LDA gives rock-salt CsCl (#225) (remark: without LO-TO splitting) a top zone-centre optical mode of 114 cm⁻¹. In experiments on CsCl (Pm-3m), the highest zone-centre phonon is 101 cm⁻¹ (film, far-infrared transmission).
PBEsol gives galena (PbS) (#225) (remark: without LO-TO splitting) a top zone-centre optical mode of 70 cm⁻¹. In experiments on it, the highest zone-centre phonon is 65.04 cm⁻¹ (300 K, zone-centre TO phonon).
PBEsol gives zinc-blende BN (-1.5% biaxial strain in the (001) plane) (remark: without LO-TO splitting) a top zone-centre optical mode of 1080 cm⁻¹. Experiment gives unstrained BN (zinc blende (cubic), F-43m) a highest zone-centre phonon of 1056 cm⁻¹ (Raman scattering).
PBEsol gives pyrite FeS2 (remark: without LO-TO splitting) a top zone-centre optical mode of 442 cm⁻¹. Measurements on FeS2 (Pa-3) find a highest zone-centre phonon of 430 cm⁻¹ (pyrite, cubic, single crystal, 300 K, micro-Raman).
optB88-vdW gives the Ti-Li-Al compound TiLi2Al (#225) (remark: without LO-TO splitting) a top zone-centre optical mode of 457 cm⁻¹.
PBE gives NiCu2Al (P2/m) (remark: without LO-TO splitting) a top zone-centre optical mode of 316 cm⁻¹.
PBEsol gives the Nb-Ru-Ga compound NbRuGa2 (#119) (remark: without LO-TO splitting) a top zone-centre optical mode of 243 cm⁻¹.
r2SCAN predicts that HfNbC2 (P4/mmm) (remark: without LO-TO splitting) has a top zone-centre optical mode of 618 cm⁻¹.
PET-OMAD-S (machine-learned potential) predicts that the La-Pb compound LaPb3 (#221) (at 4 GPa) (remark: without LO-TO splitting) has a top zone-centre optical mode of 122 cm⁻¹.
MACE-MPA-0 (machine-learned potential) predicts that the Cu-Ru compound CuRu3 (#187) (remark: without LO-TO splitting) has a top zone-centre optical mode of 210 cm⁻¹.
PET-OMAD-S (machine-learned potential) gives YGaN2 (I-42d) (remark: without LO-TO splitting) a top zone-centre optical mode of 632 cm⁻¹.
PBEsol gives AgMo3 (Pm-3m) (remark: without LO-TO splitting) a top zone-centre optical mode of 236 cm⁻¹.
PBEsol predicts that cadmium telluride (CdTe) (+3% biaxial strain in the (001) plane, other dimensions held) (remark: without LO-TO splitting) has a top zone-centre optical mode of 128 cm⁻¹. When unstrained CdTe (F-43m) is measured, the highest zone-centre phonon is 141 cm⁻¹ (Raman scattering).
PET-OMAD-S (machine-learned potential) predicts that indium aluminum nitride (InAlN2) (#122) (remark: without LO-TO splitting) has a top zone-centre optical mode of 687 cm⁻¹.
PET-OMAD-S (machine-learned potential) predicts that indium gallium nitride (InGaN2) (#160) (remark: without LO-TO splitting) has a top zone-centre optical mode of 642 cm⁻¹.
PBEsol predicts that B2 TiRu (remark: without LO-TO splitting) has a top zone-centre optical mode of 230 cm⁻¹.
PBE gives tantalum molybdenum nitride (TaMoN2) (#187) (remark: without LO-TO splitting) a top zone-centre optical mode of 573 cm⁻¹.
PBEsol predicts that aluminum nitride (AlN) (+2% biaxial strain in the (0001) plane) (remark: without LO-TO splitting) has a top zone-centre optical mode of 699 cm⁻¹. As measured, AlN (F-43m) has a highest zone-centre phonon of 646 cm⁻¹ (film, infrared spectroscopic ellipsometry).
PET-MAD-S 1.6 (machine-learned potential) gives β1-Ni3Si (+1.6% uniaxial strain along [111]) (remark: without LO-TO splitting) a top zone-centre optical mode of 327 cm⁻¹.
MACE-MPA-0 (machine-learned potential) gives Nb2WCN2 (#187) (remark: without LO-TO splitting) a top zone-centre optical mode of 567 cm⁻¹.
PBEsol gives BaSiF6 (#166) (remark: without LO-TO splitting) a top zone-centre optical mode of 709 cm⁻¹.
r2SCAN predicts that the Ti-Nb-Mo-Al compound TiNbMoAl (#216) (remark: without LO-TO splitting) has a top zone-centre optical mode of 334 cm⁻¹.
PBEsol gives Cu2InScO4 (R-3m) (remark: without LO-TO splitting) a top zone-centre optical mode of 731 cm⁻¹.
PBEsol predicts that rock-salt HfC (Fm-3m) (at 8 GPa) (remark: without LO-TO splitting) has a top zone-centre optical mode of 481 cm⁻¹.